Computed values

In the lab, MoSi2 (I4/mmm) shows a shear modulus of 162.9 GPa (tetragonal, 298 K, sample density 5.966 g/cm3, about 95% dense), a Young's modulus of 405 GPa (ceramic, approximately 5% porosity), a Poisson's ratio of 0.17 (ceramic), a C11 of 417 GPa, a C12 of 104.2 GPa and a C13 of 83.8 GPa. At the AM05 level, α-MoSi2 (space group I4/mmm) shows an isotropic shear modulus of 195 GPa, an isotropic Young's modulus of 455 GPa, an isotropic Poisson's ratio of 0.165, an elastic constant C11 of 423 GPa, an elastic constant C12 of 130 GPa and an elastic constant C13 of 99.5 GPa.
As measured, Y2O3 (Ia-3) has a shear modulus of 67 GPa, a Young's modulus of 169 GPa, a Poisson's ratio of 0.298 (293 K), a C11 of 233 GPa (cubic, single crystal, 298 K) and a C12 of 101 GPa (cubic, single crystal, 298 K). At the r²SCAN+D4 level, cubic Y2O3 shows an isotropic shear modulus of 66.4 GPa, an isotropic Young's modulus of 174 GPa, an isotropic Poisson's ratio of 0.308, an elastic constant C11 of 224 GPa, an elastic constant C12 of 114 GPa and an elastic constant C13 of 114 GPa.
In the lab, CoSb3 (Im-3) shows a shear modulus of 57 GPa (skutterudite, 298 K, 95% dense), a Young's modulus of 136 GPa (skutterudite, 298 K, 99% dense) and a Poisson's ratio of 0.23 (skutterudite, 298 K, 99% dense). According to PBE0, CoSb3 (space group Im-3) has an isotropic shear modulus of 70.7 GPa, an isotropic Young's modulus of 170 GPa, an isotropic Poisson's ratio of 0.201, an elastic constant C11 of 211 GPa, an elastic constant C12 of 36.6 GPa and an elastic constant C13 of 36.6 GPa.
When VErO4 (I41/amd) is measured, the C11 is 256.6 GPa (Brillouin scattering), the C12 is 53 GPa (Brillouin scattering) and the C13 is 79 GPa (Brillouin scattering). At the BEEF-vdW level, zircon-type VErO4 shows an isotropic shear modulus of 52.0 GPa, an isotropic Young's modulus of 137 GPa, an isotropic Poisson's ratio of 0.322, an elastic constant C11 of 231 GPa, an elastic constant C12 of 44.6 GPa and an elastic constant C13 of 83.1 GPa.
When ZnS (F-43m) is measured, the shear modulus is 31.2 GPa (β), the Young's modulus is 74.5 GPa (Cleartran), the Poisson's ratio is 0.29 (sphalerite, CVD material), the C11 is 104.6 GPa (zincblende, 300 K) and the C12 is 64.6 GPa (cubic). At the MS2 level, zinc-blende ZnS (space group F-43m) shows an isotropic shear modulus of 35.1 GPa, an isotropic Young's modulus of 91.8 GPa, an isotropic Poisson's ratio of 0.308, an elastic constant C11 of 108 GPa, an elastic constant C12 of 65.7 GPa and an elastic constant C13 of 65.7 GPa.
In the lab, Ga2O3 (C2/m) shows a shear modulus of 79.9 GPa (single crystal, resonant ultrasound spectroscopy), a Young's modulus of 228 GPa (β, single crystal) and a Poisson's ratio of 0.31 (single crystal, resonant ultrasound spectroscopy). At the revTPSS level, beta-Ga2O3 (space group C2/m) shows an isotropic shear modulus of 68.8 GPa, an isotropic Young's modulus of 181 GPa, an isotropic Poisson's ratio of 0.317, an elastic constant C11 of 208 GPa, an elastic constant C12 of 111 GPa and an elastic constant C13 of 134 GPa.
In the lab, BaTiO3 (Pm-3m) shows a Young's modulus of 120 GPa (cubic, ceramic, above Tc), a C11 of 214 GPa (cubic) and a C12 of 140 GPa (cubic). In the lab, BaTiO3 (P4mm) shows a Poisson's ratio of 0.3 (ceramic, approximate value). In the lab, BaTiO3 (tetragonal, P4mm) shows a shear modulus of 67 GPa (polycrystal, 293 K, isotropic average from single-crystal data). According to revTPSS, cubic BaTiO3 (space group Pm-3m) has an isotropic shear modulus of 117 GPa, an isotropic Young's modulus of 286 GPa, an isotropic Poisson's ratio of 0.228, an elastic constant C11 of 312 GPa, an elastic constant C12 of 107 GPa and an elastic constant C13 of 107 GPa.
When Al2BeO4 (Pnma) is measured, the shear modulus is 158.58 GPa (olivine, 298 K, Hill average from single-crystal constants, ultrasonic pulse), the Young's modulus is 470 GPa (chrysoberyl, single crystal, approximate value) and the Poisson's ratio is 0.3. At the BEEF-vdW level, olivine-type Al2BeO4 shows an isotropic shear modulus of 148 GPa, an isotropic Young's modulus of 361 GPa, an isotropic Poisson's ratio of 0.219, an elastic constant C11 of 405 GPa, an elastic constant C12 of 115 GPa and an elastic constant C13 of 96.3 GPa.
When WB (β, orthorhombic Bf CrB-type, Cmcm) is measured, the Young's modulus is 608 GPa. At the PBE level, α-WB (space group I41/amd) shows an isotropic shear modulus of 202 GPa, an isotropic Young's modulus of 507 GPa, an isotropic Poisson's ratio of 0.254, an elastic constant C11 of 558 GPa, an elastic constant C12 of 235 GPa and an elastic constant C13 of 234 GPa.
Experimentally, Li (Im-3m) has a shear modulus of 4.2 GPa (β (bcc, A2)), a Young's modulus of 11.4 GPa (β (bcc, A2)), a Poisson's ratio of 0.362 (bcc, 298 K, annealed), a C11 of 13.4 GPa (bcc, single crystal, 195 K, adiabatic) and a C12 of 11.4 GPa (single crystal, 298 K, adiabatic). According to PBEsol, bcc Li has an isotropic shear modulus of 4.45 GPa, an isotropic Young's modulus of 12.1 GPa, an isotropic Poisson's ratio of 0.353, an elastic constant C11 of 14.7 GPa, an elastic constant C12 of 13.1 GPa and an elastic constant C13 of 13.1 GPa.
In the lab, LiH (Fm-3m) shows a shear modulus of 36.5 GPa (polycrystal, 298 K, 7Li isotope, Voigt average of single-crystal constants, ultrasound), a Young's modulus of 78.1 GPa (polycrystal, 298 K, 6Li isotope, ultrasound), a Poisson's ratio of 0.089 (polycrystal, 298 K, 7Li isotope, Voigt average of single-crystal constants, ultrasound), a C11 of 67.2 GPa (298 K, adiabatic, 7Li isotope) and a C12 of 15 GPa (single crystal, 298 K, natural Li isotopes, adiabatic). At the HSE06 level, LiH (space group Fm-3m) shows an isotropic shear modulus of 45.1 GPa, an isotropic Young's modulus of 96.5 GPa, an isotropic Poisson's ratio of 0.0708, an elastic constant C11 of 87.1 GPa, an elastic constant C12 of 12.6 GPa and an elastic constant C13 of 12.6 GPa.
According to r²SCAN+rVV10, Zr2InC MAX phase (space group P63/mmc) has an isotropic shear modulus of 91.0 GPa, an isotropic Young's modulus of 221 GPa, an isotropic Poisson's ratio of 0.217, an elastic constant C11 of 270 GPa, an elastic constant C12 of 67.8 GPa and an elastic constant C13 of 65.2 GPa.